First-principles data

PET-OMAD-S+D3(BJ) (machine-learned potential) gives B8 BeS a V/N of 11.7 A^3/atom.
PBE gives Na3OI (Pm-3m) (+1.2% biaxial strain in the (001) plane) a mass per unit volume of 3.252 g/cc, an average nearest-neighbor distance of 2.572 Å, a minimum first-shell coordination distance d_min of Na of 2.352 Å, a longest Na–X distance (X = first-shell neighbor) of 2.398 Å and a strain along the (001) plane normal of -0.738 %.
PBEsol predicts that Ca2CdH6 (I4/mmm) has an electronic density of states near the Fermi level (within about 0.2 eV) of 0.022 states/eV per atom.
PBEsol gives V2RuCoSi2 (R-3m, #166) a computed energy gap of 0.00 eV.
r2SCAN predicts that ordered SnS0.4Se0.6 (C2/m, #12) has an average distance from the Sn site to its 6 nearest neighbors of 2.968 Å.
HSE06@PBE predicts that In2GaAl3P6 (Cm, #8) has a computed minimum direct energy gap of 2.312 eV.
PBE predicts that TiSiO4 (Cmmm, #65) has a computed energy gap of 1.11 eV.
PBE+U predicts that Eu3Sm2Sb3 (P63/mcm) has a ΔH_f of -0.94 eV per atom.
r2SCAN predicts that ErZn5 (P6/mmm, #191) has a net magnetization of 0.47 μB/atom.
In the lab, BN (hexagonal, P63/mmc) shows a band gap of 6.0 eV. HSE06@PBE predicts that rocksalt BN has a computed energy gap of 2.23 eV.
PBE predicts that BaSbCl (Cc, #9) (remark: doubtful) has a unit cell dimension a of 9.804 Å, a lattice constant b of 5.297 Å, a unit-cell parameter c of 10.03 Å, an average nearest-neighbor distance of 2.990 Å, a minimum first-shell coordination distance d_min of Ba of 3.332 Å and a longest Ba–X distance (X = first-shell neighbor) of 3.783 Å.
PBEsol gives ordered Ge0.75Si0.25O2 (R-3, #148) (under uniaxial strain of +1.6% in the [1-100] direction, other dimensions fixed) a directional harmonic mean hole mass ⟨1/m_h*⟩⁻¹ of 0.793 mₑ, an elastic strain energy of 3.216 meV per atom and a σ (uniaxial, tension positive) of 7.965 GPa.
In experiments on HgS (F-43m), the volume is 25.05 Å³/atom (diffraction). PBE gives HgS (P63mc, #186) a V/N of 27.0 A^3/atom.
PBEsol gives ordered Sn0.375Si0.625 (Cmm2, #35) a G_Hill of 39.11 GPa, a Hill Young's modulus E_H of 98.46 GPa, a polycrystalline Poisson's ratio ν (Hill average) of 0.259, an empirical-model Hv of 5.905 GPa, an aggregate compressional wave velocity V_P of 5.387 km s⁻¹ and an aggregate shear-wave velocity V_S of 3.073 km s⁻¹.
MACE-MPA-0 (machine-learned potential) predicts that TiNbSi4 (I4/mmm) (remark: without LO-TO splitting) has a highest optical phonon frequency at Γ of 365 1/cm.
HSEsol predicts that zinc-blende SnC (F-43m) has a computed minimum direct energy gap of 1.617 eV.